Calculated properties

Q: What does r2SCAN meta-GGA give for Bi2Mg2Si2O9 (Pbam, #55)?
A: The volume is 12.6 Å³ per atom.

Task: estimate the r2SCAN meta-GGA result for RbAg3S2 (P-3m1, #164).
Answer: volume 29.0 Å³ per atom
Measurements on RbAg3S2 (C2/m) find a volume of 23.08 Å³/atom (diffraction).

Q: What does r²SCAN+rVV10 give for Ba2AgO2Cl (R-3m, #166)?
A: The volume is 25.6 Å³ per atom.

Q: What does DFT (PBEsol) give for Mo3Se4 (R-3, #148)?
A: The volume is 20.7 Å³ per atom.
In the lab, it shows a volume of 21.06 Å³/atom (diffraction).

Task: estimate the r2SCAN meta-GGA result for LiLaMn2O6 (R32, #155).
Answer: volume 10.3 Å³ per atom

Task: estimate the r2SCAN meta-GGA result for Ti3V3Ge2B (P-62m, #189).
Answer: volume 13.9 Å³ per atom

Task: estimate the r²SCAN+rVV10 result for CaGaSn (P6_3/mmc, #194).
Answer: volume 25.2 Å³ per atom

Task: estimate the r2SCAN meta-GGA result for Li2AgF4 (P2_1/c, #14).
Answer: volume 12.2 Å³ per atom

Q: What does r2SCAN meta-GGA give for Ta2VRe3 (P6_3/mmc, #194)?
A: The volume is 15.9 Å³ per atom.

Task: estimate the DFT (PBE) result for fluorite-type TbH2.
Answer: volume 12.0 Å³ per atom
In the lab, TbH2 (Fm-3m) shows a volume of 12.03 Å³/atom (diffraction).

Q: What does DFT (PBE) give for CsTaS3 (Cmc2_1, #36)?
A: The volume is 30.0 Å³ per atom.

Task: estimate the r2SCAN meta-GGA result for Cs2S (Pnma, #62).
Answer: volume 40.7 Å³ per atom
Experiment gives Cs2S (Pnma) a volume of 39.93 Å³/atom (diffraction).

Q: What does r2SCAN meta-GGA give for Hf2Ga2Sn (Fdd2, #43)?
A: The volume is 18.8 Å³ per atom.

Task: estimate the r²SCAN+rVV10 result for GeAs2Te4 (C2/m, #12).
Answer: volume 28.7 Å³ per atom

Q: What does r2SCAN meta-GGA give for NaCaSiO3(OH) (P2_1, #4)?
A: The volume is 11.6 Å³ per atom.
In the lab, it shows a volume of 11.62 Å³/atom (diffraction).

Task: estimate the r2SCAN meta-GGA result for ReMn6Ir6 (P4/mmm, #123).
Answer: volume 13.8 Å³ per atom

Task: estimate the DFT (PBE) result for Cs2Ni3Se4 (Fmmm, #69).
Answer: volume 28.5 Å³ per atom

Q: What does r2SCAN meta-GGA give for RbSbS2 (C2/c, #15)?
A: The volume is 33.1 Å³ per atom.
Experiment gives RbSbS2 (P1) a volume of 29.52 Å³/atom (diffraction).

Task: estimate the r2SCAN meta-GGA result for SbSeI (Pnma, #62).
Answer: volume 36.1 Å³ per atom
When SbSeI (Pnma) is measured, the volume is 31.15 Å³/atom (diffraction).

Q: What does r2SCAN meta-GGA give for half-Heusler LiCaP?
A: The volume is 22.8 Å³ per atom.

Q: What does r²SCAN+rVV10 give for SrPbMnO4 (I4mm)?
A: The volume is 12.9 Å³ per atom.

Task: estimate the r²SCAN+rVV10 result for LiClO4·H2O (P1, #1).
Answer: volume 11.9 Å³ per atom

Q: What does r²SCAN+D4 give for SCl4 (P-1, #2)?
A: The volume is 28.7 Å³ per atom.

Task: estimate the r2SCAN meta-GGA result for CoRh2Pt2 (P4/mmm).
Answer: volume 13.9 Å³ per atom